Simulation summary

[SevenNet-l3i5 (machine-learned potential)] tetragonal RuPtNi2Al4 in #99: V/N = 13 Å^3/atom
[r2SCAN] WRuO4 in Cmmm: V/N = 11 Å^3/atom
[PBEsol] Hf4IrAuSi4 in P4/m: V/N = 16 Å^3/atom
[PBEsol] orthorhombic Rb2PtAs2 in #63: V/N = 30 Å^3/atom
[PET-MAD-S 1.6 (machine-learned potential)] Hf4RhPd in Cmmm: V/N = 19 Å^3/atom
[r2SCAN] monoclinic Cd4ZnSe3STe in #5: V/N = 28 Å^3/atom
[PBEsol] tetragonal Ti2Ir5Rh in #139: V/N = 14 Å^3/atom
[PET-OMat-S (machine-learned potential)] tetragonal Ta4RhCo in #124: V/N = 16 Å^3/atom
[MACE-MPA-0 (machine-learned potential)] tetragonal Fe5Ir4 in #139: V/N = 13 Å^3/atom
[PET-MAD-S 1.6 (machine-learned potential)] zircon-type ScVO4 in #141: V/N = 12 Å^3/atom; vs experiment: volume 11.72 Å³/atom (diffraction)
[HSE06] monoclinic AgAuO3 in #9: V/N = 13 Å^3/atom
[HSE06] orthorhombic BaAgO2 in #65: V/N = 17 Å^3/atom
[PBEsol] orthorhombic Ta3Ti3WCo5 in #44: V/N = 14 Å^3/atom
[MACE-MPA-0 (machine-learned potential)] tetragonal Mn6SiGeC2 in #121: V/N = 11 Å^3/atom
[PBEsol] LaCuIrGe2 in I-4m2: V/N = 18 Å^3/atom
[PET-OMat-S (machine-learned potential)] monoclinic AlInGaTe3 in #12: V/N = 28 Å^3/atom
[HSE06] monoclinic Pb3Se2Te in #10: V/N = 31 Å^3/atom
[vdW-DF2] orthorhombic V5InC2 in #71: V/N = 13 Å^3/atom
[HSEsol] monoclinic ScBiS2 in #15: V/N = 24 Å^3/atom
[PBEsol] orthorhombic ZrTaNb6 in #38: V/N = 18 Å^3/atom
[r2SCAN+rVV10] Y2Rh2Zn in C2/c: V/N = 20 Å^3/atom
[MS-PBEl] NaLiRaSnSe4 in I-4: V/N = 30 Å^3/atom
[PBEsol] orthorhombic HfSbTe in #71: V/N = 24 Å^3/atom
[PBEsol] Ti3Nb2C2N3 in I4/mmm: V/N = 10 Å^3/atom
[MACE-MPA-0 (machine-learned potential)] tetragonal BaPt2Zn4 in #136: V/N = 19 Å^3/atom
[r2SCAN] tetragonal TiW4 in #87: V/N = 16 Å^3/atom
[r2SCAN+SOC] orthorhombic YScIr in #62: V/N = 22 Å^3/atom
[HSE06] monoclinic NaLiV2Se3S in #12: V/N = 17 Å^3/atom
[r2SCAN] Sn3Ge3N8 in Imm2: V/N = 12 Å^3/atom
[HSE06] CsMgTlCl6 in P312: V/N = 34 Å^3/atom
[PET-OMat-S (machine-learned potential)] Zr3PtPd2Al3 in P-62m (remark: doubtful: it relaxed to a cell whose proportions differ from the given one's by over 8%): V/N = 18 Å^3/atom
[r2SCAN] Nb5Ru in Cmmm: V/N = 17 Å^3/atom